Calculated properties

crystal & symmetry & system & functional & remark & result & expt. \\
\hline
CaCN2 & R-3m & Ga substituting for C, 1 in 8 & DFT (LDA) & doubtful & net magnetic moment of the simulation cell (spin only) 0.437 μ_B; maximum site-projected spin moment 0.160 μ_B & - \\
zinc-blende GaN & F-43m & (110) surface, 8.0 Å film & DFT (LDA) & doubtful: it includes the strain energy of another functional's geometry & surface energy per unit area 2.20 J m⁻² & - \\
HfSeTe & #156 & two-dimensional (2D) nanosheet, 2-layer & PBE+D3(BJ) & doubtful & work function Φ 4.76 eV & - \\
NbMoAl₁₀ & #148 & Zn_Al (next to 9 Al and 3 Nb), x_Zn = 10% & DFT (r2SCAN) & - & lattice parameter a 4.964 angstrom; c 26.19 angstrom; average distance from the dopant site to its 12 nearest neighbors 2.798 angstrom; per-atom volume change ΔV/V0 -0.063 % & - \\
HfWTe₈ & #89 & - & PW91 & - & density of electronic states g(E) within roughly 0.2 eV on either side of the Fermi level 0.277 states/eV per atom & - \\
Hf₂AuAl₃ & #166 & Zr_Hf, x_Zr = 25% & DFT (PBE) & - & density of electronic states g(E) within roughly 0.4 eV on either side of the Fermi level 0.630 states/eV per atom & - \\
ordered GaP₀.₅Sb₀.₅ & #115 & neutral Ga_P, calculated in a cell of 32 atoms & DFT (PBE) & - & mean radial displacement of the defect's first coordination shell (positive outward) 0.062 angstrom; largest displacement magnitude among host-lattice atoms 0.172 angstrom & - \\
4H-PbI2 & P63mc & In substituting for Pb, 1 in 8 & PBE+D3(BJ) & doubtful: the moment doesn't fit the electron count, so bands are partly filled on this k-mesh & computed largest Eg near the Fermi energy 1.120 eV; computed HOMO-LUMO energy gap ΔEHL 0.000 eV & PbI2 (P63mc): band gap 2.54 eV (nanostructure, 6 nm, 4 K, band-edge exciton photoluminescence peak wavelength) \\
Hf3ZrO8 & Immm & (010) surface, 6.9 Å film & DFT (PBE) & - & surface energy per unit area 0.75 J m⁻² & - \\
Mg₃PAs & #25 & neutral V_Mg (site 1 of 3), relative to the pure elements, supercell of 30 atoms & DFT (PBEsol) & - & defect formation energy 2.49 eV & - \\
ordered Ga₀.₂Al₀.₈N & #12 & (100) surface plane, 12.6-Å-thick slab & DFT (PBE) & - & mean NN distance 1.940 angstrom; distance between the top and bottom atomic planes of the slab 11.68 angstrom; smallest interatomic separation 1.821 angstrom & - \\
zinc-blende GaSb & F-43m & (110) surface, 4.3 Å film & DFT (PBEsol) & - & E_vac − E_VBM 4.83 eV & ionisation energy 4.91 eV ((110) face) \\
CsRbAgSbI₆ & #99 & - & DFT (PBEsol) & - & formation energy -0.95 eV per atom & - \\
Na2LiGaAs2 & Cmce & (110) surface, 9.2 Å film & DFT (PBE) & - & E_vac − E_VBM 4.11 eV & - \\
2H-tin disulfide & - & neutral Sn_S, (0001) biaxial strain ε = +1%, 27-atom cell, Sn-rich limit & SevenNet-0+D3(BJ) (machine-learned potential) & - & defect formation energy -0.13 eV & - \\
ordered In₀.₇₅Ga₀.₂₅Se & #6 & - & r2SCAN+D3(BJ) & - & hole eff. mass (directional harmonic avg.) 0.238 mₑ & - \\
SC16 aluminum arsenide & - & (001) surface plane, 7.0-Å-thick slab & DFT (PBEsol) & - & computed lowest direct band-gap energy E_dir 1.892 eV & bulk AlAs (F-43m): smallest direct gap 3.0 eV (300 K) \\
ordered Si₀.₅Ge₀.₂₅Sn₀.₂₅ & #156 & (11-20) surface plane, 8.2 Å layer with hydrogen surface passivation & HSEsol & - & electron affinity χ 3.19 eV & - \\
SnSiO4 & C2221 & F substituting for O (site 1 of 2), 1 in 16 & DFT (PBEsol) & - & net magnetic moment of the simulation cell (spin only) 1 μ_B; maximum site-projected spin moment 0.406 μ_B & - \\
TiNbB2 & Amm2 & - & MACE-MPA-0 (machine-learned potential) & - & formation energy -0.85 eV per atom & - \\
In4AlSb5 & Cm & - & DFT (r2SCAN) & - & V/N 34.0 Å³/atom & - \\
Sr₂CaF₆ & #164 & (11-20) surface plane, 5.9-Å-thick slab & PBE+D3 & - & surface energy per unit area 0.84 J m⁻² & - \\
TaMoTe₄ & #187 & neutral V_Te (next to 3 Mo), relative to the pure elements, supercell of 24 atoms & rev-vdW-DF2 & - & defect formation energy 3.12 eV & - \\
antifluorite lithium selenide & - & (111) surface plane, 6.9-Å-thick slab & PBEsol+D3 & - & electron affinity χ 0.99 eV & - \\
rock salt zirconium nitride & #225 & - & DFT (PBEsol) & - & formation energy -1.97 eV per atom & formation enthalpy -88 kcal/mol (rock-salt, 298 K) \\
iron(II) oxide & #131 & (101) surface plane, 9.9-Å-thick slab & LDA+U & not the ground state & net magnetization 2.00 μB/atom & - \\
Hf₂GeSiO₈ & #82 & neutral V_Hf (site 1 of 2), relative to the pure elements, supercell of 24 atoms & PET-OMat-S (machine-learned potential) & - & defect formation energy 16.38 eV & - \\
manganese antimonide & #194 & - & vdW-DF2 & - & net magnetization 1.51 μB/atom & saturation moment per atom 1.75 μB (NiAs type, extrapolated to 0 K) \\
beta-Ga2O3 & C2/m & (110) surface, 12.0 Å film & DFT (PBE) & - & E_vac − E_VBM 6.84 eV & - \\
SnSSe & #11 & - & PBE+D3(BJ) & - & lattice parameter a 5.926 angstrom; unit cell dimension b 3.758 angstrom; c 6.493 angstrom; density ρ 5.277 g cm⁻³; mean NN distance 2.632 angstrom; lattice parameter β (conventional cell) 90.52 ° & - \\
HfTaC₂ & #166 & neutral V_C (next to 6 Hf), relative to the pure elements, supercell of 32 atoms & DFT (r2SCAN) & - & defect formation energy 2.00 eV & - \\
Ti2IrPdSi4 & Pm & neutral Ti vacancy (site 2 of 2), 32-atom cell & DFT (PBE) & - & density of electronic states g(E) within roughly 0.4 eV on either side of the Fermi level 0.470 states/eV per atom & - \\